Calculated properties

## FePb2TaO6 (Fm-3m)
PBE results
max. atomic spin moment ms: 4.008 μB
observed: FePb2TaO6 (alloy, R3m): ordered moment 3.08 μB (for Fe, 10 K, neutron powder diffraction)

## Ag1 O3 Rb1 V1 (Cmcm, orthorhombic)
PBE+U results
max. atomic spin moment ms: 1.070 μB

## Be1 Mn1 S1 Se1 (Pmm2, orthorhombic)
LDA results
remark: not the ground state
max. atomic spin moment ms: 4.031 μB

## vanadium(IV) telluride, freestanding sheet, using the MoTe2 cell parameters
revPBE results
max. atomic spin moment ms: 0.948 μB

## Fe3 Mn4 O12 Zn1 (R-3, rhombohedral)
PBE+U results
max. atomic spin moment ms: 4.700 μB

## HfTi2VO8 (Pmmm), +2% uniaxial strain along [001]
PBEsol results
max. atomic spin moment ms: 0.791 μB

## Bi2 Mn1 Te4 (R-3m, rhombohedral)
TPSS results
max. atomic spin moment ms: 4.268 μB
observed: ordered moment 4.04 μB (for Mn, 10 K, neutron powder diffraction)

## lithium manganese dioxide (P-1, triclinic)
PBE+U results
max. atomic spin moment ms: 3.316 μB
observed: LiMnO2 (Pmmn): ordered moment 3.69 μB (for Mn, 11 K, neutron powder diffraction)

## ordered Hf0.5Zr0.5MoO4 (P2/m, monoclinic)
r2SCAN results
max. atomic spin moment ms: 1.279 μB

## Cl3 Rb1 V1 (P63/mmc, hexagonal), biaxially strained by +0.75% in the (0001) plane
PBEsol results
max. atomic spin moment ms: 2.491 μB
observed: unstrained Cl3 Rb1 V1 (P63/mmc): ordered moment 2.3 μB (for V, extrapolated to 0 K)

## O14 P4 Sr1 V2 (P-1, triclinic)
r2SCAN results
max. atomic spin moment ms: 1.862 μB

## nickel hexathiohypodiphosphate (C2/m, monoclinic), +1.8% [010]/[001] shear strain
rev-vdW-DF2 results
max. atomic spin moment ms: 1.037 μB
energy relative to the unstrained structure: 0.235 meV/atom
shear stress component: 0.226 GPa
observed: unstrained NiPS3 (monoclinic layered honeycomb, C2/m): ordered moment 1.05 μB (for Ni, quoted from earlier experiment)

## Ca2 Co1 In1 O5 (Cc, monoclinic)
PBE+U results
max. atomic spin moment ms: 2.950 μB

## VAl3O6 (R3)
PBEsol results
max. atomic spin moment ms: 1.781 μB

## CaFeSi2O6 (C2/c), -2.25% uniaxial strain along [001], other dimensions held
r2SCAN results
remark: doubtful: the cells may be in different spin or electronic states, so their differences needn't come from the stated change
max. atomic spin moment ms: 3.662 μB
energy relative to the unstrained structure: -2.962 meV/atom

## KBa2V2O7 (I4mm)
r2SCAN results
max. atomic spin moment ms: 0.620 μB